Calculated properties

GGA-PBEsol run on NiSnF6 in R-3, at 5 GPa finished: net spin moment = 0.25 μB/atom
HSE run on CaVZnF6 in P312, +1.2% biaxial strain in the (0001) plane finished: V/N = 13.5 Å3/atom
GGA-PBEsol run on RuPtGa2 in P4/mmm finished: mean ρ0 × λ over crystal directions = 15.76 10⁻¹⁶ Ω m², ρλ figure of merit for basal-plane transport = 16.12 10⁻¹⁶ Ω m², c-axis resistivity scaling figure of merit (ρ0λ) = 15.10 10⁻¹⁶ Ω m², Poisson's ratio νH in the Hill approximation = 0.350, vL (polycrystal) = 4.881 km/s, polycrystalline transverse sound velocity = 2.343 km/s
vdW-DF-cx run on strontium stannate (SrSnO3) in Pm-3m, at 10 GPa finished: V/N = 13.0 Å3/atom; vs observed: SrSnO3 (Pnma) at ambient pressure: volume = 13.13 Å³/atom (diffraction)
PET-OMAD-S (machine-learned potential) run on NiAs-type IrSb finished: ΔHf = -0.17 eV atom⁻¹
PBEsol+D3(BJ) run on LiAg2SbS4 in I-4 finished: conduction-band effective mass = 0.20 m₀
mBEEF run on AgSnGaF6 in P312 (remark: doubtful) finished: orientationally averaged effective hole mass (harmonic average) = 4.612 m₀
GGA-PBEsol run on SrMg2H6 in P4/mmm, at 8 GPa finished: V/N = 10.8 Å3/atom
HISS run on BaMgAlSn2 in I-4m2 finished: DOS near EF (about ±0.2 eV) = 0.386 states/eV per atom
MVS run on NaCaAt3 in P63/mmc, at 1 GPa finished: theoretical energy band gap = 2.92 eV
vdW-DF-cx run on AgTeF6 in Fm-3m, +2.4% biaxial strain in the (111) plane, other dimensions held finished: DOS near EF (about ±0.2 eV) = 0.181 states/eV per atom, strain energy = 6.325 meV/atom, direction-averaged in-plane stress σip (positive for tension) = 1.872 GPa
GGA-PBEsol run on strontium zinc oxysulfide (SrZnOS) in P6_3mc finished: K0 = 70 GPa
HSE run on CdZn4SeTe4 in R3m finished: a = 4.338 Å, lattice constant c = 53.39 Å, volumetric mass density = 5.514 g/cm³, mean nearest-neighbor separation = 2.624 Å, shortest Se–neighbor distance in the first coordination shell = 2.471 Å, maximum first-shell bond length around selenium = 2.597 Å
GGA-PBEsol run on Sr4Ca2P3At3 in C2/m finished: orientationally averaged effective hole mass (harmonic average) = 0.544 m₀, G_VRH = 19.37 GPa, Hill-averaged Young's modulus = 48.38 GPa, maximum zone-centre vibrational frequency of the computational cell = 253.3 1/cm, ΔE_mix vs. R-3m Sr2PAt and R-3m Ca2PAt = 5.335 meV/atom, Poisson's ratio νH in the Hill approximation = 0.249
r2SCAN+SOC run on HfVAl2 in P4/mmm finished: DOS near EF (about ±0.2 eV) = 0.587 states/eV per atom, mean Fermi speed = 3.887 10⁵ m/s
AM05+U run on CdMg3S2Te2 in Pm finished: V/N = 28.3 Å3/atom
r²SCAN run on LaHgO6I in P312 finished: orientationally averaged effective hole mass (harmonic average) = 3.562 m₀
GGA-PBEsol run on V2ZnCu in P4mm finished: DOS near EF (about ±0.2 eV) = 0.967 states/eV per atom, mean Fermi speed = 3.294 10⁵ m/s, unscreened plasma energy averaged over polarisation directions = 5.000 eV, free-carrier plasma energy in the ab plane = 5.701 eV, Drude plasma frequency for light polarized along c = 3.163 eV, mean ρ0 × λ over crystal directions = 7.565 10⁻¹⁶ Ω m²
r2SCAN+D3(BJ)-ATM run on CaYCuS3 in C2/m finished: theoretical energy band gap = 0.74 eV
r2SCAN+rVV10 run on Sn3Ge2S10 in P-3m1, -1.6% biaxial strain in the (0001) plane finished: lowest q = 0 optical phonon frequency ν_opt (minus sign if imaginary) = 15.27 1/cm
GGA-PBEsol run on rhodium trifluoride (RhF3) in R-3c finished: V/N = 11.7 Å3/atom; vs observed: volume = 11.64 Å³/atom (diffraction)
r²SCAN run on NbCoMo4 in Cmmm finished: DOS near EF (about ±0.2 eV) = 0.816 states/eV per atom, spin polarization near EF = 15.16 %, maximum local spin moment = 1.917 Bohr magnetons
r2SCAN+D3(BJ)-ATM run on La2Pt2IBr in C2/m finished: V/N = 31.4 Å3/atom
HSE run on Ag3Tl3Te5Se in Cm finished: theoretical energy band gap = 0.00 eV